DFT results

formula & symmetry & functional & remark & formation energy [eV atom⁻¹] & experiment \\
\hline
wurtzite-stannite Cu$_{2}$S$_{4}$SnZn & - & GGA-PBEsol & - & -0.5 & Cu2S4SnZn (I-4): formation enthalpy = -468 kJ/mol (at 298 K, by reaction calorimetry from simple sulphides) \\
PtS$_{8}$SnTi$_{2}$ & P3m1, trigonal & rev-vdW-DF2 & - & -1.0 & - \\
ReFe4Co4Ni & P4mm & r²SCAN & doubtful: it includes the strain energy of another functional's geometry & -0.1 & - \\
AlCo$_{3}$CuTi & Amm2, orthorhombic & MACE-MPA-0 (machine-learned potential) & - & -0.2 & - \\
BaCu$_{2}$F$_{2}$S$_{2}$Sr & P4mm, tetragonal & LDA & - & -2.3 & - \\
zeta-Mn$_{2}$N & - & GGA-PBEsol & - & -0.4 & - \\
HMgRaSb & P3m1, trigonal & PET-MAD-S 1.6 (machine-learned potential) & - & -0.8 & - \\
BeCu2ZrS4 & P1 & HSE & - & -1.0 & - \\
HgPb$_{2}$SeTe$_{3}$Zn & Pmm2, orthorhombic & GGA-PBEsol & - & -0.2 & - \\
AgAu$_{2}$In$_{2}$Pd & P3m1, trigonal & GGA-PBEsol & - & -0.2 & - \\
CsKNa2Mg4Bi4 & I4mm & r²SCAN & - & -0.6 & - \\
BaCe4Y4 & I4/mmm & GGA-PBEsol & - & 0.2 & - \\
AgFe$_{4}$MnSe$_{8}$ & F-43m, cubic & GGA-PBEsol & not the ground state & -0.2 & - \\
O$_{8}$SrZn$_{7}$ & P3m1, trigonal & HSE & doubtful: it includes the strain energy of another functional's geometry & -1.7 & - \\
As$_{2}$La$_{2}$Pd & P6$_{3}$/mmc, hexagonal & GGA-PBEsol & - & -1.4 & - \\
BaGa$_{2}$Te$_{4}$ & Cccm, orthorhombic & r²SCAN & - & -1.0 & - \\